La2MnGa6 (Fm-3m) by PBEsol -> calculated bandgap 0.00 eV
Li2GeO3 (Cmc21) by RPBE -> calculated bandgap 3.93 eV; vs lab value: optical gap 6.0 eV
Ge6Pb2Si3Sn(10-10) surface (No. 157), 18.7 Å film by HSE06 -> calculated bandgap 0.00 eV
CaN2 (No. 139) by PBEsol -> calculated bandgap 0.00 eV
NaPSn(11-20) surface (No. 186), 7.7 Å film by HSE06@PBE -> calculated bandgap 1.65 eV; vs lab value: bulk NaPSn (P63mc): band gap 0.95 eV (powder, diffuse reflectance)
O2Ti-II (No. 60) by HSE06 -> calculated bandgap 4.13 eV; vs lab value: O2Ti (Pbcn): band gap 3.18 eV (powder, nanostructure, valence-loss EELS and UV-VIS diffuse reflectance)
pseudobrookite MgO5Ti2(001) surface, 5.0 Å film by PBE -> calculated bandgap 2.75 eV; vs lab value: bulk MgO5Ti2 (pseudobrookite, Cmcm): band gap 3.4 eV
beta-BiKS2 by AM05 -> calculated bandgap 1.42 eV; vs lab value: band gap 1.55 eV (powder, diffuse reflectance)